CsCl-type AlGd
functional: r2SCAN meta-GGA
computed band gap Eg: 0.00 eV

Bi₄Cl₅O₈Y₃ (space group P4mm)
functional: DD-r2SCANH with spin-orbit coupling
computed band gap Eg: 2.09 eV

CrNbOF5 (space group P1)
functional: HSE06 hybrid DFT
computed band gap Eg: 1.69 eV

cubic trirubidium antimonide
functional: HSE06 hybrid DFT
computed band gap Eg: 1.22 eV
experiment: band gap 1.0 eV (β)

orthorhombic cerium orthotantalate
functional: HSE06 hybrid DFT
computed band gap Eg: 3.03 eV

ordered Ba₀.₅Ca₀.₅Be₂N₂ (space group I422)
functional: HSE06 hybrid DFT
computed band gap Eg: 2.78 eV

NaMg(SO4)F (space group C2/c)
functional: r2SCAN meta-GGA
computed band gap Eg: 6.70 eV

CsFe₄IS₄ (space group Cmmm)
functional: r2SCAN meta-GGA
computed band gap Eg: 0.69 eV

BaK₂Sn₄ (space group I4₁md)
functional: DFT (PBE)
computed band gap Eg: 0.00 eV

Cl₄KLiMg (space group I-4)
functional: HSE06 hybrid DFT
computed band gap Eg: 6.56 eV

AsCrNa (space group P4/nmm)
functional: DFT (PBE)
computed band gap Eg: 0.00 eV

BaHgSe2 (space group Amm2)
functional: r2SCAN+rVV10
computed band gap Eg: 1.53 eV
experiment: BaHgSe2 (Pmc21): band gap 1.56 eV (optical diffuse reflectance spectroscopy)

Cs3BO3 (space group P63/m)
functional: DD-RSH-CAM with spin-orbit coupling
computed band gap Eg: 5.18 eV

LuAgSe2 (space group R-3m)
functional: r2SCAN meta-GGA
computed band gap Eg: 1.65 eV

As₂NaPtRb (space group Pbcm)
functional: HSE06 hybrid DFT
computed band gap Eg: 1.64 eV

Ge₃Na₂P₃ (space group C2/m)
functional: HSE06 hybrid DFT
computed band gap Eg: 1.73 eV

Pt₃Ru₃U₂ (space group Pmmm)
functional: r2SCAN meta-GGA
computed band gap Eg: 0.00 eV

B₂C₂Gd (space group P4/mbm)
functional: DFT (PBE)
computed band gap Eg: 0.00 eV

NaVWO6 (space group P312)
functional: HSE06 hybrid DFT
computed band gap Eg: 3.31 eV

MgPuO2(OH)4·2H2O (space group I4)
functional: HSE06 hybrid DFT
computed band gap Eg: 3.47 eV

CePtSn (space group P-62m)
functional: r2SCAN meta-GGA
computed band gap Eg: 0.00 eV

GdHgPt₄ (space group F-43m)
functional: r2SCAN meta-GGA
computed band gap Eg: 0.00 eV

Be₂CaSb₂ (space group P-3m1)
functional: HSE06 hybrid DFT
computed band gap Eg: 0.76 eV

LuCuSb2 (space group P4/nmm)
functional: HSE06 hybrid DFT
computed band gap Eg: 0.00 eV